{"formula": "TiNbO4", "sg": "P-4m2", "case": "at 3 GPa", "xc": "DFT (PBEsol)", "magnetic moment per atom [μB per atom]": 0.15}
{"formula": "Nd₂NiO₄", "sg": "I4/mmm", "case": "-1% (110) biaxial strain", "xc": "PET-OMat-S (machine-learned potential)", "E_strain [meV per atom]": 2.580, "mean in-plane normal stress in the tension-positive convention [GPa]": -3.040}
{"formula": "W₃MoSe₈", "sg": "Pmm2", "xc": "GW (G0W0 from PBE)", "calculated bandgap [eV]": 1.12}
{"formula": "Ge₂As₂Te₅", "sg": "P-3m1", "case": "-0.5% [11-20] uniaxial strain", "xc": "rev-vdW-DF2", "a [Å]": 4.151, "cell parameter along the c axis [Å]": 16.68, "crystal density [g/cm3]": 6.247, "average nearest-neighbour interatomic distance [Å]": 2.912, "shortest bond length from Ge to its first coordination sphere [Å]": 2.950, "distance from Ge to its farthest first-shell neighbor [Å]": 2.984, "measured": "unstrained Ge2As2Te5 (trigonal, P-3m1): a = 4.084, c = 17.01 Å, density = 6.3 g/cm³ (X-ray density)"}
{"formula": "Fe2CoMn", "sg": "Cmcm", "xc": "DFT (PBEsol)", "density of states within about 0.2 eV of the Fermi energy [states/eV per atom]": 1.019}
{"formula": "InGaSbAs", "sg": "P3m1", "xc": "PET-MAD-S 1.6 (machine-learned potential)", "E_form [eV per atom]": -0.30}
{"formula": "BaPbHf₂O₆", "sg": "P4/mmm", "case": "-1.6% (001) biaxial strain", "xc": "DFT (PBEsol)", "E_strain [meV per atom]": 9.801, "mean in-plane normal stress in the tension-positive convention [GPa]": -6.929}
{"formula": "matlockite-type BaFBr", "sg": "P4/nmm", "xc": "r2SCAN meta-GGA", "calculated Eg (direct) [eV]": 5.407, "measured": "band gap = 8.3 eV (excitation spectrum threshold)"}
{"formula": "Sb₂Se₃", "case": "isolated sheet", "xc": "DFT (PBEsol)", "electron band mass [m_0]": 0.12}
{"formula": "HgCdSTe", "sg": "R3m", "xc": "Stillinger-Weber (force field)", "G_VRH [GPa]": 20.70, "Hill-averaged Young's modulus [GPa]": 54.71, "c11 [GPa]": 79.91, "c12 [GPa]": 38.36, "c13 [GPa]": 34.36, "c33 [GPa]": 85.63}
{"formula": "ScGaAl2Se6", "sg": "R3", "xc": "MACE-MPA-0 (machine-learned potential)", "lowest optical phonon frequency at Γ (imaginary shown as negative) [cm-1]": 67.94}
{"formula": "Ga₂AlP₂As", "sg": "P3m1", "xc": "DFT (PBE)", "a [Å]": 3.948, "cell parameter along the c axis [Å]": 9.676, "crystal density [g/cm3]": 3.856, "average nearest-neighbour interatomic distance [Å]": 2.401}